Crystal & Space group & Case & Method & Result & experiment \\
\hline
cobalt ultraphosphate & P$\bar{1}$ & - & r2SCAN+U & ΔE$_f$ -2.23 eV per atom & - \\
YPd$_4$Si$_2$ & P4$_2$/mnm & - & DFT (r2SCAN) & ε$_2$^inter(3 eV) 9.1; ε$_2$^inter(5 eV) 6.9 & - \\
distrontium stannate & Pbam & - & hybrid DFT (HSE06) & theoretical E$_g$^dir 4.21 eV; theoretical band gap in the presence of spin-orbit coupling 4.12 eV; theoretical E$_g$^dir (with SOC) 4.20 eV & Sr2SnO4 (Cmce): optical gap = 4.6 eV (roughly, at an unstated temperature, by optical absorption) \\
LaMgZn$_2$ & P6$_3$/mmc & - & DFT (r2SCAN) & unscreened Drude plasma frequency ħω_p 3.31 eV; smallest principal value of unscreened ħω_p 2.49 eV; lowest volume plasmon energy E$_p$ 12.18 eV; plasmonic FOM (−Re ε/Im ε) at 633 nm 0.26; solar absorptance at zero transmittance 39 %; fraction of daylight transmitted by a 10-nm-thick film 20 % & - \\
CrFeRu$_2$ & P4/mmm & - & DFT (r2SCAN) & unscreened Drude plasma frequency ħω_p 6.46 eV; smallest principal value of unscreened ħω_p 6.03 eV; lowest volume plasmon energy E$_p$ 9.63 eV; plasmonic FOM (−Re ε/Im ε) at 633 nm 0.06; solar absorptance at zero transmittance 30 %; fraction of daylight transmitted by a 10-nm-thick film 11 % & - \\
C$_{11}$H$_{14}$ClN$_3$O & P2$_1$ & - & hybrid DFT (HSE06) & theoretical energy band gap 4.14 eV & - \\
Ca$_2$Au$_3$ZnSn$_4$ & P$\bar{4}$m2 & - & DFT (r2SCAN) & ΔE$_f$ -0.47 eV per atom & - \\
rock salt plutonium antimonide & - & - & r2SCAN+rVV10 & wavelength of the reflectance dip 480 nm; reflectance at the dip minimum 32 % & - \\
CsRbAuF$_6$ & Cm & - & DFT (r2SCAN) & mean Bader basin volume V$_{Bader}$ of Cs 31.6 Å^3; mean Bader basin volume V$_{Bader}$ of Rb 25.8 Å^3; mean Bader basin volume V$_{Bader}$ of Au 13.2 Å^3; mean Bader basin volume V$_{Bader}$ of F 15.3 Å^3 & - \\
CsDySnI$_6$ & P312 & - & r2SCAN+rVV10 & m$_e$* in the ab plane 1.6 mₑ; electron mass parallel to the c-axis 7.7 mₑ & - \\
ZrTiSn & P$\bar{6}$2m & - & DFT (r2SCAN) & shear elastic modulus 54.9 GPa; modulus of elasticity in tension 142 GPa; negative ratio of transverse to axial strain 0.30; ρ 6.83 g cm⁻³; bulk modulus (K) 117 GPa; elastic anisotropy index Aᵁ 0.93 & - \\
Tl$_2$AgUS$_4$ & P2/m & - & r2SCAN+rVV10 & mean Bader basin volume V$_{Bader}$ of Tl 28.0 Å^3; mean Bader basin volume V$_{Bader}$ of Ag 18.5 Å^3; mean Bader basin volume V$_{Bader}$ of U 18.6 Å^3; mean Bader basin volume V$_{Bader}$ of S 25.3 Å^3 & - \\
HgZnS$_2$ & Pnma & - & r2SCAN+rVV10 & zinc electric field gradient (V$_{zz}$) 2.24 ×10²¹ V/m²; EFG asymmetry (Zn) 0.64; Zn NQCC (absolute value) 6.61 MHz; max. NQR freq. (Zn) 1.86 MHz & - \\
Sc4MgCu2Ag & R-3m & - & DFT (r2SCAN) & density of states at the Fermi level 0.81 per eV per atom & - \\
MnV$_3$Sb$_2$(PO$_4$)$_6$ & P1 & antimony-121 Mössbauer spectra & DFT (r2SCAN) & mean isomer shift δ with respect to InSb -7.41 mm/s & - \\
hollandite TiO2 & I4/m & - & DFT (r2SCAN) & average volume per atom 12.8 Å³/atom & TiO2 (P42/mnm): volume = 10.39 Å³/atom (300 K, diffraction) \\